Calculated properties

Crystal  Symmetry  System  experiment  Theory  Remark  Result
Mg4NiO5  R-3m  temperature: 300  -  r²SCAN+U  without scattering by spins  largest eigenvalue of κ_lat (r2SCAN+U, phonon BTE, T = 300 K) 24.94 W/(m K); directionally averaged isotopically pure lattice thermal conductivity κ_lat at 300 K from the Boltzmann transport equation with r²SCAN+U 22.88 W/(m K); κL along a at 300 K (BTE, r2SCAN+U) 24.94 W/(m K); lattice thermal conductivity along the b axis at 300 K (BTE, r2SCAN+U) 24.94 W/(m K); phonon thermal conductivity in the c direction at 300 K from the BTE with r2SCAN+U force constants 13.05 W/(m K)
Hf-Ti-Pt compound HfTiPt6  P63/mmc  -  -  isotropic Eliashberg theory in r²SCAN  -  r2SCAN-based critical temperature within the isotropic Migdal–Eliashberg formalism 0.0 K
yttrium zirconium niobium nitride (YZr6NbN8)  Fm-3m  -  -  PBEsol  -  shear modulus G 155 GPa; modulus of elasticity 390 GPa
Hg-Sn compound Hg2Sn17  Fd-3m  -  -  r²SCAN+rVV10  -  ΔEf 0.03 eV per atom
nickel copper aluminum germanide (NiCuAl3Ge)  R3m  -  -  r2SCAN  -  calculated density 5.00 g/cm³; energy relative to the most stable decomposition products 82 meV/atom; total DOS at the Fermi energy 0.30 per eV per atom
Li-Nb-Ir compound LiNb6Ir  Pm-3  (111) slab  -  r2SCAN  -  surface energy per unit area 2.25 J/m2
AsO12P2Rh3  Cmcm  -  -  r2SCAN  -  B0 135 GPa
LiCuTe  F-43m  (100) surface  -  r2SCAN  -  surface energy per unit area 0.61 J/m2
lead tin telluride (PbSnTe2)  R-3m  -  -  AMSET without the carriers' screening of phonons (r²SCAN's bands fitted to HSE06's, with spin-orbit coupling)  -  fraction of electron scattering due to polar phonons in the pure crystal at 900 K 93 %; best-to-worst-axis S²σ ratio at 900 K from AMSET, at the electron concentration that maximizes the best-axis S²σ 1.0; AMSET-calculated best-axis power factor (PF) at 900 K, maximized over electron concentration 36.4 μW/(cm K²); electron conductivity σn at 900 K (10¹⁹ electrons/cm³, AMSET) 502 S/cm; AMSET-calculated mobility at 900 K for an electron concentration of 10¹⁹ cm⁻³ 167 cm2/V·s
strontium lanthanum titanium nitride (SrLaTiN3)  C2/c  -  -  r2SCAN  -  calculated density 5.35 g/cm³; energy relative to the most stable decomposition products 26 meV/atom; energy of cohesion 5.70 eV per atom
Hf2In6Li6Ni8Pb2TiZr5  Cm  temperature: 300, bands: hse06, carriers: electrons, doping: 19  -  AMSET without the carriers' screening of phonons (r²SCAN's bands fitted to HSE06's, with spin-orbit coupling)  -  μn at 300 K from AMSET 126 cm2/V·s; AMSET-calculated n-type mobility at 300 K along the axis with the second-highest mobility 132 cm2/V·s; fraction of electron scattering due to polar phonons in the pure crystal at 300 K 96 %; inverse electron lifetime due to polar phonons in the impurity-free crystal at 300 K 18.4 per ps; AMSET-calculated mobility at 300 K for an electron concentration of 10¹⁹ cm⁻³ 87 cm2/V·s; electron conductivity σn at 300 K (10¹⁹ electrons/cm³, AMSET) 140 S/cm
strontium yttrium oxide (Sr3YO4)  Pm-3m  -  -  r2SCAN  -  B0 110 GPa
Sc-Ti-Cu compound ScTiCu3  I4mm  -  -  r2SCAN  -  net spin moment 0.21 Bohr magnetons per atom
nitrosyl fluoride  Pnma  -  -  BSE on r²SCAN  -  oxygen K-edge XANES linear dichroic signal 13.94 Mb; redshift of the first oxygen K-edge peak from the conduction band onset by the Bethe-Salpeter equation 6.4 eV
Mg3Zn(O2)4  R-3  temperature: 300  -  r2SCAN  -  c-axis phonon thermal conductivity κph at T = 300 K (Boltzmann transport equation, r²SCAN meta-GGA) 15.37 W/(m K)
(001) PSY surface  Pnma  -  -  r2SCAN  -  surface energy per unit area 0.52 J/m2
palladium platinum phosphide (PdPt2P6)  P21/c  -  -  r²SCAN+rVV10  -  atomic volume 15.6 Å³ per atom
magnesium vanadium oxide (MgVO2)  P4/mmm  -  -  r²SCAN+U  -  net spin moment 0.00 Bohr magnetons per atom
mercury beryllium telluride (HgBeTe2)  I-42d  carriers: both  -  HSE06  -  HSE06 conduction-band effective mass in the light-mass direction 0.16 mₑ; largest principal electron effective mass (HSE06) 0.30 mₑ; conduction-band DOS effective mass from HSE06 0.20 mₑ; assured m*_DOS,e (HSE06) 0.15 mₑ; HSE06 conduction-band complexity factor 1; assured electron complexity factor (HSE06) 0.9
palladium copper hydride (Pd4Cu3H3)  I4mm  -  -  r²SCAN+rVV10  -  calculated density 10.18 g/cm³; energy relative to the most stable decomposition products 13 meV/atom; energy of cohesion 3.81 eV per atom; total DOS at the Fermi energy 0.20 per eV per atom
CHf2Tl MAX phase  -  -  -  r2SCAN  -  calculated VBM–CBM gap 0.00 eV
Heusler Pd2SnY  -  -  volume 18.96 Å³/atom (diffraction)  r2SCAN  -  atomic volume 19.3 Å³ per atom
(210) cubic perovskite BaNbO3 surface  -  -  -  r2SCAN  -  work function Φ 2.13 eV
sodium cobalt oxide  Pna21  -  -  r²SCAN+U  -  atomic volume 12.6 Å³ per atom
GaH4NO4Si  Pna21  -  -  G0W0 with spin-orbit coupling  -  calculated VBM–CBM gap 7.49 eV
Ba-Ni-Cu compound Ba2Ni2Cu  P63mc  -  -  isotropic Eliashberg theory in r²SCAN  -  r2SCAN superconducting transition temperature from isotropic Eliashberg theory including any spin-orbit correction 0.0 K
SrSb2Te6Se4  C2221  gap: HSE06, wavelength: 589, thickness: 50  -  r²SCAN with independent particles and HSE06's gap, where absorption reaches 1 per μm  by direct transitions alone, 0.20 eV above the indirect gap  photon energy at α = 1 × 10⁴ cm⁻¹ 1.26 eV
Tl2NiMnO6  P21/c  start: HSE06  -  DFT (HSE06)  -  HSE06 starting-point band gap for G0W0 1.52 eV
AlGe2As  I-42d  (112) surface  -  r2SCAN  -  surface energy per unit area 0.77 J/m2
ZrNb2C3  P-3m1  -  -  isotropic Eliashberg theory in PBEsol  -  superconducting transition temperature from isotropic Eliashberg theory 6.0 K
BaSnGe  Pnma  -  -  r2SCAN  -  shear modulus G 12 GPa; modulus of elasticity 31 GPa
beryllium vanadium nitride (Be2VN3)  P1  -  -  r2SCAN  -  atomic volume 8.7 Å³ per atom